Simulation summary

HSE06 run on Ac2AgUS6 (R3) finished: theoretical VBM–CBM gap = 2.35 eV
r2SCAN+rVV10 run on Ba8PtN2 (C2/m) finished: theoretical VBM–CBM gap = 0.00 eV
r2SCAN+rVV10 run on Y4PI5 (C2/m) finished: theoretical VBM–CBM gap = 0.00 eV
r2SCAN+rVV10 run on LaPtBi (P63mc) finished: theoretical VBM–CBM gap = 0.00 eV
HSE06 run on NaSrTlSn (F-43m) finished: theoretical VBM–CBM gap = 0.36 eV
HSE06 run on C14H12N2O4 (P-1) finished: theoretical VBM–CBM gap = 3.96 eV
GW (G₀W₀@r2SCAN) run on CuCoP2O7 (P1) finished: theoretical VBM–CBM gap = 2.29 eV
HSE06 run on Pb2CdO2ICl (Cm) finished: theoretical VBM–CBM gap = 2.95 eV
HSE06 run on C16H32N2O9 (C2) finished: theoretical VBM–CBM gap = 6.63 eV
r2SCAN run on MnNi3Pt12 (P4/mmm) finished: theoretical VBM–CBM gap = 0.00 eV
HSE06 run on double perovskite Cs2AgInBr6 (Fm-3m) finished: theoretical VBM–CBM gap = 1.28 eV [expt.: optical gap 2.36 eV (powder, diffuse reflectance)]
HSE06 run on Li6Ge2O7 (P21/c) finished: theoretical VBM–CBM gap = 5.91 eV
r2SCAN+U run on CdNiRhF6 (P-31c) finished: theoretical VBM–CBM gap = 0.88 eV
HSE06 run on C8H8Br2O2 (P21/c) finished: theoretical VBM–CBM gap = 4.08 eV
HSE06 run on RbKMg2H6 (P4/mmm) finished: theoretical VBM–CBM gap = 3.39 eV
HSE06 run on Ca2CrRhO6 (P21/c) finished: theoretical VBM–CBM gap = 0.68 eV